compound & symmetry & system & method & remark & theoretical E_gap [eV] & expt. \\
\hline
trigonal Al4TeSSe2 & P3m1 & - & r2SCAN+D4 & - & 1.1 & - \\
tetragonal PbTiO3 & P4mm & - & GLLB-SC & - & 3.1 & - \\
orthorhombic scandium aluminum nitride (Sc3Al2N5) & Immm & (010) surface plane, film 4.4 angstroms in thickness & WC & - & 1.1 & - \\
monoclinic Cd4Zn2Te3S3 & C2 & - & WC & - & 0.5 & - \\
trigonal Hf3ZrS4Se4 & P3m1 & - & PBE & - & 0.4 & - \\
orthorhombic PdNi6AgIn4 intermetallic & Pmm2 & - & PBEsol & - & 0.0 & - \\
trigonal beryllium zinc oxide (BeZnO2) & P3m1 & (11-20) surface plane, film 5.9 angstroms in thickness & PBE & - & 2.6 & - \\
muriate of potash & - & (001) surface plane, film 9.3 angstroms in thickness & PBE+D3(BJ) & - & 5.0 & bulk KCl (rocksalt, Fm-3m): band gap 8.4 eV \\
tetragonal zinc(II) fluoride & - & (001) surface plane, film 6.3 angstroms in thickness & HSE06@PBE & - & 6.3 & bulk ZnF2 (P42/mnm): band gap 7.0 eV \\
epsilon-gallium monoselenide & - & freestanding sheet, layer count 1 & PBE+D3(BJ) & - & 2.0 & GaSe (P-6m2): optical gap 2.4 eV (film, 2 layers, photoluminescence) \\
Ag2CeYSe4 & C2/m & - & PBEsol & doubtful: the gap is so narrow that the bands may be crossed or inverted & 0.0 & - \\
Al2PAs & R3m & (11-20) surface, 17.8 Å film & LDA & - & 0.9 & - \\
orthorhombic TaNbAsP & Imm2 & (100) surface plane, film 10.1 angstroms in thickness & PBE & - & 0.0 & - \\
aluminium antimonide & - & - & B3PW91 & - & 2.3 & band gap 1.6 eV (sphalerite, 298 K) \\
trigonal LiMg2 intermetallic & P-3m1 & (10-10) surface plane, film 5.5 angstroms in thickness & PBEsol & - & 0.0 & - \\
rhombohedral dibarium nitride & R-3m & (11-20) surface plane, film 7.9 angstroms in thickness & AM05 & - & 0.0 & bulk Ba2N (R-3m): band gap 0 eV (metallic, no gap) \\